C4H5CuN2S3 (P21/c): calculated and measured properties

Volume: calculated: r2SCAN+rVV10 12.2 Å³/atom | lab: 13.02 Å³/atom (293 K, diffraction)